Q: What does r2SCANh give for zinc metasilicate (ZnSiO3) in R3c?
A: The calculated minimum direct band gap is 5.618 eV.

Task: estimate the mTASK result for Ga2AlPAs2 in P3m1.
Answer: electron effective mass 0.12 m0

Task: estimate the PBEsol result for ordered Cd0.25Zn0.75O in P-4m2.
Answer: lowest optical phonon frequency at Γ (imaginary shown as negative) 63.24 cm⁻¹, direction-averaged lattice contribution to the thermal conductivity at room temperature 14.87 W/m·K, lattice thermal conductivity perpendicular to the c axis at room temperature 18.05 W/m·K and Tr(κL)/3 at room temperature with zero isotopic mass variance 15.79 W/m·K

Q: What does PET-MAD-S 1.6 (machine-learned potential) give for AgCdIrH6 in F-43m?
A: The G_Hill is 20.28 GPa, the Young's modulus E in the Hill approximation is 56.18 GPa, the single-crystal elastic constant C11 is 110.8 GPa, the single-crystal elastic constant C12 is 66.86 GPa, the single-crystal elastic constant C44 is 19.22 GPa and the VRH Poisson's ratio is 0.385.

Q: What does r2SCAN give for lead telluride (PbTe) in P63/mmc (+2.4% (11-20) biaxial strain)?
A: The V/N is 36.3 A^3/atom.
In the lab, unstrained PbTe (Fm-3m) shows a volume of 33.61 Å³/atom (298 K, diffraction).

Task: estimate the r2SCAN result for YNi4Sn in Cmmm.
Answer: lattice constant a 5.012 Å, lattice constant b 8.810 Å, length of lattice vector c 4.075 Å, crystal density 8.166 g cm⁻³, ⟨dNN⟩ 2.524 Å and average distance d_avg from Ni to the 8 nearest atoms 2.530 Å

Q: What does HSE06+D3 give for Ti3TeO5 in P31m?
A: The V/N is 16.7 A^3/atom.

Q: What does PBEsol+SOC give for TbMnCoSi2 in I-4m2?
A: The N(E) within ~0.4 eV of EF is 1.717 states/eV per atom, the maximum local spin moment is 5.757 μB and the maximum absolute m_orb over all atomic sites is 1.496 μB.

Task: estimate the r2SCAN result for Ag2ScInS4 in I-4.
Answer: electron effective mass 0.39 m0

Task: estimate the PBEsol result for SiGeN2O in P1 (-0.75% (001) biaxial strain).
Answer: calculated minimum direct band gap 3.746 eV

Task: estimate the OFR2 result for Fe2GaC in C2/m (remark: not the ground state).
Answer: magnetization M 0.57 μB per atom

Task: estimate the r2SCAN result for Zr2Fe in Cmcm (remark: doubtful).
Answer: V/N 18.9 A^3/atom
Experiment gives Zr2Fe (I4/mcm) a volume of 19.01 Å³/atom (diffraction).

Task: estimate the rMS-RPBEl result for CdRh2In in Fm-3m.
Answer: V/N 16.4 A^3/atom

Q: What does r2SCAN give for ordered Hg0.25Mg0.75Te0.5Se0.5 in Cmm2?
A: The crystal density is 4.679 g cm⁻³, the ⟨dNN⟩ is 2.661 Å, the lattice constant a is 8.844 Å, the lattice constant b is 8.853 Å, the length of lattice vector c is 6.226 Å and the average distance d_avg from Se to the 4 nearest atoms is 2.638 Å.

Q: What does HSE06 give for AuPd4 in I4/mmm?
A: The V/N is 15.5 A^3/atom.

Task: estimate the PBEsol result for KNa2H3F6 in C2/m.
Answer: formation enthalpy -2.29 eV atom⁻¹

Task: estimate the HSE06 result for Sr2PdPtAs2 in Pc (remark: without LO-TO splitting).
Answer: top zone-centre optical mode 218 cm⁻¹

Task: estimate the r2SCAN+D3(BJ) result for BiAs2PS6 in Pm.
Answer: formation enthalpy -0.22 eV atom⁻¹

Q: What does r2SCAN+D3(BJ)-ATM give for ordered Ba0.25Sr0.5Ca0.25Se in P2/m?
A: The V/N is 30.8 A^3/atom.

Task: estimate the PET-MAD-S 1.6 (machine-learned potential) result for ordered ScZrSi0.5Ge1.5As2 in Fmm2.
Answer: formation enthalpy -0.76 eV atom⁻¹

Q: What does PET-OMAD-S (machine-learned potential) give for Sn8Si7C in R3m?
A: The G_Hill is 26.23 GPa, the Young's modulus E in the Hill approximation is 68.81 GPa, the single-crystal elastic constant C11 is 98.11 GPa, the single-crystal elastic constant C12 is 40.32 GPa, the single-crystal elastic constant C13 is 38.27 GPa and the single-crystal elastic constant C33 is 120.3 GPa.

Task: estimate the PBEsol result for Ca2CN2F2 in P-3m1.
Answer: V/N 14.0 A^3/atom

Task: estimate the LDA result for Si3N in P6322.
Answer: V/N 12.1 A^3/atom

Q: What does PBEsol give for ordered CaHf0.5Ti0.5Sb2 in P2/m?
A: The θD from elastic constants is 244.0 K.